First-principles data

[PBE] zircon-type LuVO4 (I4_1/amd, tetragonal) (remark: without LO-TO splitting): maximum zone-center phonon frequency (no LO-TO splitting) = 883 cm^-1; vs measured: highest zone-centre phonon 899 cm⁻¹ (Raman)
[r2SCAN+D3] wurtzite GaN: volume per atom = 11.3 Å³ per atom; vs measured: volume 11.52 Å³/atom (diffraction)
[HSE06] ReO3-type ScF3: c33 = 253 GPa, c44 = 19.5 GPa, c66 = 19.5 GPa
[optB86b-vdW] Heusler Pd2TiIn: volume per atom = 16.4 Å³ per atom
[AM05] A15 V3Ir: longitudinal sound velocity = 6.34 km s⁻¹, shear wave velocity = 3.50 km s⁻¹, Θ_D = 489 K; vs measured: Debye temperature 445 K (A15)
[r²SCAN] rhombohedral Sb2Te3 (R-3m, rhombohedral), crystal structure from r2SCAN with D4 dispersion: electronic dielectric constant = 36.0; vs measured: electronic permittivity 51 (in the basal plane)
[AM05] chalcopyrite LiInTe2: volume per atom = 33.5 Å³ per atom
[revTPSS] Ni31Si12 (P321): spin contribution to the Ni magnetic moment = 0.00 μB
[r2SCAN+rVV10 with independent particles and HSE06's gap, where absorption reaches 1 per μm] rhombohedral BiI3, geometry from r2SCAN plus rVV10 nonlocal correlation: theoretical optical bandgap (E_g^opt) = 3.11 eV; vs measured: optical gap 1.67 eV (rhombohedral R-3, single crystal)
[rVV10] chalcopyrite CdGeAs2: a-axis lattice constant = 6.093 Å, cell length c = 11.543 Å; vs measured: a = 5.943, c = 11.217 Å (chalcopyrite, 298 K)
[vdW-DF3-opt2] fluorite ZrO2: Γ-point TO mode frequency = 246 cm^-1; vs measured: zone-centre TO phonon 354 cm⁻¹ (fluorite)
[r2SCAN+D4] C15 CaAl2: bulk modulus K = 62 GPa; vs measured: bulk modulus 47 GPa
[HSE06+D3] rhombohedral Bi2Te3 (R-3m): highest zone-centre mode frequency (LO/TO splitting included) = 154 cm^-1
[r2SCANh] pyrophanite (MnTiO3) (R-3): formation energy = -2.90 eV per atom; vs measured: formation enthalpy -1358.6 kJ/mol (pyrophanite, 298.15 K)
[r2SCAN+D4] fluorite-type SrCl2 (Fm-3m, cubic): static ε_r = 7.1; vs measured: static permittivity 9.19 (298 K)
[PBEsol] Cl4 O1 W1 (I4, tetragonal): highest zone-centre mode frequency (LO/TO splitting included) = 884 cm^-1